DFT-PBEsol gives IrCuAl (Fmmm, No. 69) an average volume per atom of 13.6 Å3/atom. PET-OMat-S (machine-learned potential) gives LiFeAsO4 (I-4, No. 82) an average volume per atom of 13.9 Å3/atom. GFN1-xTB (tight binding) predicts that B1 TiC has an average volume per atom of 9.8 Å3/atom. Experiment gives it a volume of 10.13 Å³/atom (diffraction). MACE-MPA-0 (machine-learned potential) predicts that ordered ZnS0.5Te0.5 (P3m1, No. 156) has an average volume per atom of 24.8 Å3/atom. r²SCAN+D3(BJ) gives RuO4 (C2/c, No. 15) (+1.6% uniaxial strain along [001]) an average volume per atom of 14.7 Å3/atom. DFT-PBEsol gives CsScI4 (Cmmm, No. 65) an average volume per atom of 48.6 Å3/atom. EAM (force field) gives CoAuAl6 (P-6m2, No. 187) an average volume per atom of 17.8 Å3/atom. DFT-r2SCAN predicts that AlGa2P3 (P3m1, No. 156) has an average volume per atom of 20.3 Å3/atom. PET-OMat-S (machine-learned potential) gives FePO3 (R3m, No. 160) (-0.5% biaxial strain in the (0001) plane) an average volume per atom of 13.5 Å3/atom. GFN1-xTB (tight binding) predicts that In5GaP6 (P3m1, No. 156) has an average volume per atom of 25.8 Å3/atom. PET-OMat-S (machine-learned potential) predicts that CsLuC2O6 (C2/c) (-1% uniaxial strain along [100]) has an average volume per atom of 15.8 Å3/atom. PET-OMat-S (machine-learned potential) predicts that ordered Cs2Hf0.5Zr0.5I6 (R-3m, No. 166) (+1% biaxial strain in the (10-10) plane) has an average volume per atom of 48.9 Å3/atom. PET-OMat-S (machine-learned potential) gives Ba2RuNbO6 (P4/mmm) (at 1.5 GPa) an average volume per atom of 13.7 Å3/atom. PET-MAD-S 1.6+D3(BJ) (machine-learned potential) gives ordered InTe0.125S0.125Se0.75 (Cm, No. 8) (-1.6% biaxial strain in the (100) plane) an average volume per atom of 29.0 Å3/atom. DFT-PBE gives ScCuOTe (Pmm2) an average volume per atom of 18.5 Å3/atom. DFT-PBEsol predicts that K2Na2OI2 (I4/mmm) (at 1 GPa) has an average volume per atom of 28.9 Å3/atom. PET-MAD-S 1.6 (machine-learned potential) predicts that ordered In0.25Ga0.25Al0.5N (Cm, No. 8) has an average volume per atom of 11.9 Å3/atom. vdW-DF predicts that PdNiSi2 (Pmn2_1, No. 31) has an average volume per atom of 14.5 Å3/atom. DFT (LDA) gives Pt3Pd4NiSi8 (Pm) (+3% uniaxial strain along [100]) an average volume per atom of 14.3 Å3/atom. DFT (LDA) gives ordered Ge0.25Si0.75 (P2/m, No. 10) an average volume per atom of 20.2 Å3/atom. DFT (LDA) predicts that La2AgZnSb4 (P-4m2, No. 115) has an average volume per atom of 25.1 Å3/atom. MACE-MPA-0+D3(BJ) (machine-learned potential) gives monoclinic HfO2 (P21/c) an average volume per atom of 11.6 Å3/atom. In experiments on HfO2 (P21/c), the volume is 11.53 Å³/atom (diffraction). AM05 predicts that ordered CaZr0.5Ti0.5O3 (P4/mmm, No. 123) (remark: doubtful) has an average volume per atom of 12.6 Å3/atom. DFT-PBEsol gives Ag3Sb (P6_3/mmc, No. 194) an average volume per atom of 20.2 Å3/atom. Experimentally, Ag3Sb (Pmm2) has a volume of 18.93 Å³/atom (diffraction).